{"compound": "molybdenum mononitride (MoN)", "space_group": "P63/mmc", "system": "neutral point defect O_i, biaxial ε∥ = -0.8% on (0001), 32 atoms/cell", "method": "LDA", "DOS within ~0.4 eV of EF [states/eV per atom]": 0.391}
{"compound": "WMo3S8", "space_group": "P-6m2", "system": "point defect Br_S (site 4 of 4), on 1 of 24 sublattice sites", "method": "PBEsol0", "theoretical energy separation between the highest filled and lowest empty states [eV]": 0.000}
{"compound": "GeSiO4", "space_group": "Cmmm", "system": "(010) surface, 9.2 Å film", "method": "PBEsol", "mean nearest-neighbour (NN) spacing [angstrom]": 1.808, "film thickness t from the outermost nuclear positions [angstrom]": 8.457, "closest atom–atom distance [angstrom]": 1.713}
{"compound": "B8 aluminium arsenide", "method": "PBE", "remark": "doubtful", "DOS within ~0.4 eV of EF [states/eV per atom]": 0.216}
{"compound": "Hf3VN4", "space_group": "C2/m", "method": "PBEsol", "DOS within ~0.4 eV of EF [states/eV per atom]": 0.447}
{"compound": "B2 CoFe", "space_group": "Pm-3m", "method": "EAM (force field)", "cell volume per atom [Å³/atom]": 11, "measured": "volume = 11.66 Å³/atom (diffraction)"}
{"compound": "MgHgZnTe3", "space_group": "P3m1", "method": "r²SCAN", "softest optical mode frequency at q = 0 (negative if unstable) [cm-1]": 25.25}
{"compound": "In5GaAs6", "space_group": "Cm", "method": "PET-OMat-S+D3(BJ) (machine-learned potential)", "cell volume per atom [Å³/atom]": 28}
{"compound": "BaAg2TiSe4", "space_group": "I222", "system": "(001) surface, 12.6 Å film", "method": "PBEsol", "electron affinity χ [eV]": 4.3}
{"compound": "In6PAs5", "space_group": "Cm", "system": "neutral point defect V_In (site 5 of 6), 36-atom cell, chemical potentials of the pure elements", "method": "r2SCAN+D3(BJ)", "remark": "doubtful: it includes the strain energy of another functional's geometry", "energy of formation [eV]": 4.1}
{"compound": "Ga2SeTe", "system": "sheet", "method": "r²SCAN", "theoretical band-gap energy [eV]": 1.8}
{"compound": "Cu2ZnHfS4", "space_group": "I-4", "system": "point defect Ag_Cu (site 1 of 2), on 1 of 8 sublattice sites", "method": "PBEsol", "cell length a [angstrom]": 5.359, "c lattice constant [angstrom]": 10.88, "⟨dNN⟩ (dopant site, 4-fold coordination) [angstrom]": 2.474, "ΔV_atom/V_atom [%]": 1.614}
{"compound": "CdHgTe2", "system": "(11-20)-oriented film, roughly 7 Å in thickness, corresponding to a {110} face of the cubic parent", "method": "PBE", "cell length a [angstrom]": 8.103, "b-axis lattice constant [angstrom]": 8.116, "mean nearest-neighbour (NN) spacing [angstrom]": 2.820, "distance between the outermost atomic planes [angstrom]": 5.104}
{"compound": "Mg2SnSiN4", "space_group": "I-4", "method": "PET-OMat-S+D3(BJ) (machine-learned potential)", "polycrystalline shear modulus in the Voigt-Reuss-Hill approximation [GPa]": 76.61, "Young's modulus E in the Hill approximation [GPa]": 196.2, "C11 [GPa]": 227.7, "C12 [GPa]": 100.6, "C13 [GPa]": 126.9, "C33 [GPa]": 180.3}
{"compound": "GeSi15", "space_group": "Amm2", "system": "point defect P_Si (site 4 of 8), on 1 of 30 sublattice sites", "method": "PBEsol", "cell length a [angstrom]": 7.700, "b-axis lattice constant [angstrom]": 7.701, "c lattice constant [angstrom]": 10.82, "⟨dNN⟩ (dopant site, 4-fold coordination) [angstrom]": 2.346, "ΔV_atom/V_atom [%]": -0.796}
{"compound": "Zn6Te2S3Se", "space_group": "Pmm2", "method": "PBEsol", "ρ_calc [g/cc]": 5.074, "mean nearest-neighbour (NN) spacing [angstrom]": 2.410, "cell length a [angstrom]": 4.003, "b-axis lattice constant [angstrom]": 4.004, "c lattice constant [angstrom]": 16.80, "average nearest-neighbor distance around S (CN = 4) [angstrom]": 2.360}
{"compound": "BiSbS3", "space_group": "R3m", "system": "freestanding sheet, 1L nanosheet", "method": "PBE+D3(BJ)", "cleavage energy [J/m^2]": 0.4}
{"compound": "CsKAgSbCl6", "space_group": "F-43m", "method": "revPBE+D3(BJ)", "electron effective mass m* [m_0]": 0.36}
{"compound": "L12 MnNi3", "space_group": "Pm-3m", "system": "neutral C interstitial, 32-atom cell", "method": "PBEsol", "total spin magnetic moment of the cell [μ_B]": 37.8, "largest atomic spin magnetic moment [μ_B]": 3.205}
{"compound": "Cd2Bi2O4BrCl", "space_group": "Pm", "method": "r2SCAN+D3(BJ)-ATM", "cell volume per atom [Å³/atom]": 19}
{"compound": "TaMoSe4", "space_group": "Pmmn", "system": "freestanding sheet, 3-layer slab", "method": "PBE+D3(BJ)", "theoretical band-gap energy [eV]": 0.0}
{"compound": "Al4PAs3", "space_group": "Amm2", "system": "neutral point defect V_Al (next to 2 As and 2 P), 32-atom cell, chemical potentials of the pure elements", "method": "LDA", "remark": "doubtful: it includes the strain energy of another functional's geometry", "energy of formation [eV]": 4.8}
{"compound": "HfZrTi2S8", "space_group": "P1", "method": "PBE", "hole effective mass (harmonic mean over directions) [m_0]": 0.399, "excess enthalpy over a mechanical mixture of Pc HfTiS4 and Pc ZrTiS4 [meV/atom]": 0.024}
{"compound": "CrIBr2", "system": "freestanding sheet", "method": "vdW-DF2", "remark": "doubtful: it includes the strain energy of another functional's geometry", "formation enthalpy [eV per atom]": -1.0}
{"compound": "YAlSi", "space_group": "Cmcm", "method": "r²SCAN", "DOS within ~0.4 eV of EF [states/eV per atom]": 0.276}
{"compound": "triiron tetraoxide (Fe3O4)", "space_group": "F-43m", "system": "point defect Al_Fe (site 1 of 3), on 1 of 12 sublattice sites", "method": "PBE", "remark": "doubtful: it includes the strain energy of another functional's geometry", "substitution energy E_sub [eV]": -4.3}
{"compound": "K2SbNbO6", "space_group": "Fm-3m", "method": "PBE", "low-frequency dielectric constant": 26}
{"compound": "rock-salt hafnium(III) nitride", "space_group": "Fm-3m", "method": "PBE", "Hill-averaged Poisson ratio": 0.258, "longitudinal acoustic velocity (polycrystalline average) [km s⁻¹]": 5.874, "speed of sound (shear waves, polycrystal) [km s⁻¹]": 3.357, "Debye temperature ΘD from the average sound velocity [K]": 488.4, "measured": "Poisson's ratio = 0.25 (cubic), Debye temperature = 291 K (NaCl type, 298 K, diffraction, X-ray Debye-Waller factors)"}
{"compound": "Sc2AlN3", "space_group": "P21/m", "method": "LDA", "remark": "doubtful: the gap is so narrow that the bands may be inverted", "hole effective mass (harmonic mean over directions) [m_0]": 0.431}
{"compound": "BaMn2Sb2", "space_group": "I4/mmm", "system": "(101) surface, 4.2 Å film", "method": "r²SCAN", "remark": "not the ground state; doubtful: it includes the strain energy of another functional's geometry", "E_surf [J/m^2]": 0.6}
{"compound": "Mo2ReS5Se", "space_group": "Cm", "method": "PBE+D3(BJ)", "DOS within ~0.2 eV of EF [states/eV per atom]": 0.447}
{"compound": "RuCoGa2", "space_group": "P4/mmm", "system": "(110) face, 4.1 Å thick film", "method": "PBE", "DOS at EF [states/eV per atom]": 1.636}